Calculated properties

## tetragonal CaW₄C₄ (120) surface (space group I4/m)
DFT-PBEsol results
surface energy: 2.29 J/m2

## cubic TaRhGe (space group F4̄3m), temperature: 300, grain: 20
Boltzmann equation in r2SCAN+rVV10 results
mean lattice thermal conductivity at 300 K by the Boltzmann equation in r2SCAN: 30.16 W/(m K)
lattice thermal conductivity in its worst direction at 300 K by the Boltzmann equation in r2SCAN: 30.16 W/(m K)
ratio of the best direction's lattice thermal conductivity to the worst's at 300 K by the Boltzmann equation in r2SCAN: 1.00
mean width of the phonons, as a share of their frequency, at 300 K by the Boltzmann equation in r2SCAN: 0.35 %
share of the lattice thermal conductivity that is tunnelling between modes at 300 K by the Boltzmann equation in r2SCAN: 0.55 %
mean lattice thermal conductivity in r2SCAN with dispersion forces at 300 K in grains of 20 nm: 7.17 W/(m K)

## monoclinic CaYHf₂N₄ (space group P2/m)
DFT-r2SCAN results
magnetic moment: 0.00 μB/atom

## rhombohedral WAs₂Te₂ (space group R3m)
r2SCAN+rVV10 results
shear modulus: 27 GPa
Young's modulus: 64 GPa

## trigonal Sc₃Ti₄Ge₂N₁₀ (space group P3̄m1)
phonons alone in r2SCAN, at 300 K results
mean free path of electrons at 300 K in r2SCAN, with any correction for spin-orbit coupling: 2.2 nm
phonon-limited resistivity at 300 K: 107.25 μΩ cm

## tetragonal NiCuAl₄ (112) surface (space group P4/mmm), no spin
DFT-r2SCAN results
surface energy: 1.55 J/m2

## monoclinic ordered In₀.₅Ga₁.₅O₃ (space group Cm)
DFT-r2SCAN results
calculated least direct gap: 2.51 eV
lab value: In0.5Ga1.5O3 (alloy, monoclinic beta-Ga2O3 type (dominant), C2/m): band gap 4.55 eV (film)

## monoclinic CsAgTe (space group C2/m), carriers: both
DFT-HSE06 results
least vertical distance from the electrons' band to the next, near its edge, in HSE06, up to 5 eV: 0.42 eV
hole mass in HSE06, in the lightest direction: 0.19 mₑ
hole mass in HSE06, in the heaviest direction: 9.29 mₑ
assured density-of-states mass of the holes in HSE06: 2.02 mₑ
complexity factor of the holes in HSE06: 7.8
assured complexity factor of the holes in HSE06: 7.8

## Ca2InS3 (space group P-3m1)
r2SCAN+rVV10 results
shear modulus: 35 GPa
Young's modulus: 87 GPa

## rhombohedral ScWMoB₆ (space group R3m)
DFT-r2SCAN results
density: 7.72 g/cm³
energy above competing phases: 22 meV/atom
cohesive energy: 6.70 eV/atom
states at Fermi level: 0.19 per eV per atom

## TaCoSi (space group F-43m)
DFT-HSE06 results
calculated band gap: 1.84 eV

## orthorhombic MgNi₂H₄ (space group Cmcm)
DFT-PBEsol results
bulk modulus: 123 GPa